Simulation summary

With SevenNet-l3i5 (machine-learned potential), we obtain for SrHg2Si2 (space group Imm2) (-2.4% biaxial strain in the (001) plane) an energy relative to the unstrained cell of 6.058 meV/atom and a mean in-plane stress, positive in tension of -1.787 GPa.
Calculations on TaMo₃S₅Se₃ (space group #156) with r2SCAN+rVV10 (remark: doubtful) yield a largest spin moment on one atom of 0.436 μB.
Calculations on anti-NiAs-type NbN with TPSS yield a density of states within about 0.2 eV of the Fermi level of 0.188 states/eV per atom and a mean Fermi velocity of 4.722 10⁵ m/s.
With DFT-r2SCAN, we obtain for a two-dimensional (2D) nanosheet of V₂MoO₈ (uniaxial Δa/a0 = +1%, with a the shortest lattice vector) a hole mass (harmonic mean over directions) of 5.306 m_e, an energy relative to the unstrained cell of 0.615 meV/atom and a uniaxial stress, positive in tension of 0.615 N/m.
With DFT-r2SCAN, we obtain for Fe₃Sn (space group #194) (magnetic ordering: ferromagnetic) (remark: doubtful: it includes the strain energy of another functional's geometry) a formation energy of 0.08 eV per atom.
Calculations on KAuO (space group #194) with SevenNet-0 (machine-learned potential) yield a volume of 21.1 Å³ per atom.
Calculations on Cd₂SeTe (space group #160) (under biaxial strain of -1.5% in the (0001) plane) with Stillinger-Weber (force field) yield a volume of 30.1 Å³ per atom.
With DFT-PBE, we obtain for Hg2PCl (space group R3m) a density of states within about 0.2 eV of the Fermi level of 0.152 states/eV per atom and a mean Fermi velocity of 3.751 10⁵ m/s.
With DFT-PBE, we obtain for kappa-Al₂O₃ an electron effective mass of 0.38 electron masses.
Calculations on Ge₃Hf₃N₈ (space group #44) with optB88-vdW yield a volume of 12.4 Å³ per atom.
Calculations on LiCaInF₆ (space group #163) with PET-MAD-S 1.6 (machine-learned potential) (remark: without LO-TO splitting) yield a highest zone-center phonon of 529 cm⁻¹.
With AM05, we obtain for In₂ScAlN₄ (space group #8) (uniaxial strain ∥ [100]: -2%) a hole mass (harmonic mean over directions) of 1.226 m_e, an energy relative to the unstrained cell of 3.053 meV/atom and a uniaxial stress, positive in tension of -3.370 GPa.
With DFT-PBE, we obtain for AuCu3-type LaBi₃ a density of states within about 0.2 eV of the Fermi level of 0.585 states/eV per atom, a shear modulus (Hill average) of 10.37 GPa, a Young's modulus (Hill average) of 29.17 GPa, an elastic constant C11 of 55.39 GPa, an elastic constant C12 of 50.35 GPa and an elastic constant C44 of 23.82 GPa.
Calculations on ScGe₂TaO₆ (space group #225) with DFT-PBE yield a lowest optical phonon at the zone centre (negative if imaginary) of -252.6 cm⁻¹.
In experiments on ZrSi (Cmcm), the volume is 17.49 Å³/atom (diffraction). With MACE-MPA-0 (machine-learned potential), we obtain for ZrSi (space group Cmmm) a volume of 18.2 Å³ per atom.
Experiment gives unstrained GaS (P63/mmc) a volume of 21.57 Å³/atom (diffraction). Calculations on β-GaS (under biaxial strain of +1.5% in the (0001) plane) with DFT (LDA) yield a volume of 21.1 Å³ per atom.
Experiment gives Se (P3121) a volume of 27.26 Å³/atom (diffraction). With DFT (LDA), we obtain for Se (space group #152) a volume of 22.9 Å³ per atom.
Calculations on a two-dimensional (2D) nanosheet of Mo₃Se₅S with PW91 (remark: doubtful) yield an ionization energy of 5.57 eV.
Calculations on Hf₂ZrTiSi₄ (space group #6) (under biaxial strain of -0.8% in the (010) plane) with DFT-PBE yield a density of states within about 0.2 eV of the Fermi level of 0.253 states/eV per atom, an energy relative to the unstrained cell of 1.885 meV/atom and a mean in-plane stress, positive in tension of -2.282 GPa.
Calculations on LuBiSc2O6 (space group R32) with DFT-r2SCAN yield an electron effective mass of 0.57 electron masses.
Measurements on unstrained Ti2O3 (R-3c) find a volume of 10.44 Å³/atom (diffraction). With GFN1-xTB (tight binding), we obtain for α-Ti₂O₃ (under biaxial strain of +1% in the (101̄0) plane) a volume of 9.6 Å³ per atom.
With PW91, we obtain for MoMn (space group #65) (uniaxial strain ∥ [100]: +0.5%) a density of states within about 0.2 eV of the Fermi level of 0.979 states/eV per atom, a mean Fermi velocity of 4.355 10⁵ m/s, a spin polarisation near the Fermi level of 37.87 % and a largest spin moment on one atom of 1.552 μB.
Measurements on W (Im-3m) find a volume of 15.85 Å³/atom (298 K, diffraction). With DFT-PBE, we obtain for W (space group #229) a volume of 16.2 Å³ per atom.
With DFT-PBEsol, we obtain for MgZnO2 (space group P-4m2) (remark: without LO-TO splitting) a highest zone-center phonon of 537 cm⁻¹.